Simulation summary

compound & symmetry & system & method & remark & result & expt. \\
\hline
MgZn3O4 & Amm2 & neutral V(O) center (next to 2 Mg and 2 Zn), 32-atom supercell, referenced to the pure elements & DFT-PBE & - & E_form 4.8 eV & - \\
rock-salt silver monochloride & - & (110)-oriented surface, 3.9 Å thick film & HSE06@PBE & - & ionization potential (IP) 7.2 eV & AgCl (Fm-3m): ionisation energy 6 eV (photoemission threshold) \\
sodium nitrite (NaNO2) & Imm2 & C(N) center, 12.5% C-doped & HSE06@PBE & - & calculated largest energy gap near the Fermi level 2.752 eV; calculated occupied-unoccupied gap 2.752 eV; net magnetic moment of the simulation cell (spin only) 1 Bohr magnetons; maximum site-projected spin moment 0.182 Bohr magnetons & undoped NaNO2 (Imm2): optical gap 3.14 eV (293.15 K, optical absorption edge) \\
PbSiGe2 & P3m1 & - & DFT-PBE & - & average DOS within approximately ±0.2 eV of the Fermi level 0.203 states/eV per atom & - \\
cobalt sulfoantimonide (CoSbS) & P2_13 & (001)-oriented surface, 8.6 Å thick film & DFT-PBEsol & - & average nearest-neighbor distance ⟨d_NN⟩ 2.265 Å; extent of the slab's atomic coordinates along the surface normal 7.273 Å; shortest interatomic distance 2.142 Å & - \\
SnSi3CGe3 & Cm & (010) surface, 3.8 Å film & DFT-PBEsol & - & average nearest-neighbor distance ⟨d_NN⟩ 2.186 Å; extent of the slab's atomic coordinates along the surface normal 2.842 Å; shortest interatomic distance 1.841 Å & - \\
face-centered cubic palladium & - & (001)-oriented surface, 5.9 Å thick film & r2SCAN+SOC & - & vacuum work function 5.1 eV & Pd (Fm-3m): work function 4.98 eV \\
AlCu & P4/mmm & (110) surface, 7.9 Å film & DFT-r2SCAN & - & average DOS within approximately ±0.2 eV of the Fermi level 0.431 states/eV per atom & - \\
HfTiS2Se2 & Pm & - & WC & doubtful & average DOS within approximately ±0.2 eV of the Fermi level 0.141 states/eV per atom & - \\
LiAuSn & P6_3/mmc & - & DFT-PBE & - & average DOS within approximately ±0.4 eV of the Fermi level 0.282 states/eV per atom & - \\
Cd2ZnSe2Te & Cm & neutral V(Se) center (next to 2 Cd and 2 Zn), 36-atom supercell, referenced to the pure elements & r2SCAN+rVV10 & doubtful: it includes the strain energy of another functional's geometry & E_form 2.9 eV & - \\
ordered chalcopyrite zinc tin diphosphide & - & (110)-oriented surface, 8.0 Å thick film & PET-OMat-S (machine-learned potential) & - & surface energy 0.7 J m⁻² & - \\
Al6As5P & Cm & (010)-oriented surface, 12.1 Å thick film & DFT-r2SCAN & - & surface energy 0.9 J m⁻² & - \\
Pb4TeSSe2 & P4mm & (110)-oriented surface, 6.1 Å thick film & DFT-r2SCAN & - & CBM depth below vacuum 3.1 eV & - \\
BaSrBiCl & P4/mmm & (110)-oriented surface, 6.6 Å thick film & DFT-PBEsol & - & CBM depth below vacuum 2.7 eV & - \\
BiSbSeTe2 & P2/m & 2D sheet, 2-layer & PBE+D3 & - & ionization potential (IP) 5.0 eV & - \\
magnesium metagermanate (MgGeO3) & C2/m & (100)-oriented surface, 18.5 Å thick film & DFT-r2SCAN & - & ionization potential (IP) 8.3 eV & - \\
Ag3Al4 & R3m & (11-20)-oriented surface, 7.3 Å thick film & DFT-PBEsol & - & surface energy 1.1 J m⁻² & - \\
Mg4Se3Te & Cm & (010)-oriented surface, 8.6 Å thick film & DFT (LDA) & doubtful: it includes the strain energy of another functional's geometry & surface energy 0.5 J m⁻² & - \\
ThB6 & Pm-3m & (311) surface, 4.9 Å film & r2SCAN+D4 & - & vacuum work function 4.3 eV & ThB6 (Pm-3m): work function 2.92 eV (Richardson plot, thermionic emission) \\
sulvanite copper niobium selenide & P-43m & Re(Nb) center, site fraction 1/4 & DFT-r2SCAN & - & lattice parameter a 5.664 Å; mean distance between the dopant and its 4 nearest neighbours 2.400 Å; per-atom volume change ΔV/V_0 -0.037 % & - \\
GeSSe & P3m1 & 2D sheet, 1L & DFT-HSE06 & doubtful & CBM depth below vacuum 5.7 eV & - \\
Ta2Nb2CN3 & P3m1 & (11-20)-oriented surface, 7.5 Å thick film & DFT-r2SCAN & doubtful: it includes the strain energy of another functional's geometry & surface energy 3.1 J m⁻² & - \\
zinc thioindate (ZnIn2S4) & I4_1/amd & - & PBE+D3(BJ) & - & calculated largest energy gap near the Fermi level 1.332 eV; calculated occupied-unoccupied gap 1.332 eV & ZnIn2S4 (phase not stated): band gap 2.3 eV \\